Calculated properties

EuNiIr intermetallic (No. 63) by r2SCAN meta-GGA → average volume per atom 17.1 Å³/atom
Mg3Fe2O4(OH)4 (No. 164) by r2SCAN+rVV10 → average volume per atom 9.2 Å³/atom
ScHf2Fe6 intermetallic (No. 141) by r2SCAN meta-GGA → average volume per atom 14.5 Å³/atom
CaB2O4 (C2) by r2SCAN meta-GGA → average volume per atom 9.1 Å³/atom [measured: CaB2O4 (Pccn): volume 10.35 Å³/atom (diffraction)]
KCoN (P42/mmc) by r2SCAN meta-GGA → average volume per atom 19.0 Å³/atom
barium actinium bismuth oxide (Ba2AcBiO6) (No. 225) by r2SCAN meta-GGA → average volume per atom 18.1 Å³/atom
BaSrAt4 (No. 6) by r2SCAN+rVV10 → average volume per atom 48.0 Å³/atom
ErAgP2Se6 (P-31c) by r2SCAN+rVV10 → average volume per atom 25.2 Å³/atom
ruthenium monoboride (No. 109) by r2SCAN meta-GGA → average volume per atom 10.1 Å³/atom
Tl3Al2F9·2H2O (No. 5) by r2SCAN meta-GGA → average volume per atom 13.6 Å³/atom
cesium tin bromide (Cs3Sn2Br7) (No. 139) by r2SCAN+rVV10 → average volume per atom 40.5 Å³/atom
scandium chromium nitride (ScCrN2) (No. 166) by r2SCAN meta-GGA → average volume per atom 10.0 Å³/atom
NaVAs (P4/nmm) by r2SCAN+rVV10 → average volume per atom 19.0 Å³/atom
chromium iron arsenide (CrFe2As) (No. 63) by r2SCAN meta-GGA → average volume per atom 13.8 Å³/atom
C2SbH6Cl (No. 11) by r2SCAN+rVV10 → average volume per atom 13.0 Å³/atom
Cs2NaCeBr6 double perovskite by r2SCAN meta-GGA → average volume per atom 38.5 Å³/atom
BaLaNiRuO6 (F-43m) by r2SCAN meta-GGA → average volume per atom 12.4 Å³/atom
OsInGa2 intermetallic (No. 102) by r2SCAN meta-GGA → average volume per atom 19.6 Å³/atom
BaAc2Cu2O6 (I4/mmm) by r2SCAN meta-GGA → average volume per atom 14.7 Å³/atom
Ta5Co8Ga3 intermetallic (No. 221) by r2SCAN meta-GGA → average volume per atom 13.4 Å³/atom
tantalum molybdenum boride (Ta2MoB2) (No. 127) by r2SCAN meta-GGA → average volume per atom 12.1 Å³/atom
barium tin tungsten oxide (BaSnWO6) (No. 149) by PBE0 → average volume per atom 15.7 Å³/atom
rubidium magnesium arsenide (RbMgAs) (No. 129) by HSEsol → average volume per atom 28.0 Å³/atom
NbVMo2B4 (Amm2) by r2SCAN meta-GGA → average volume per atom 10.3 Å³/atom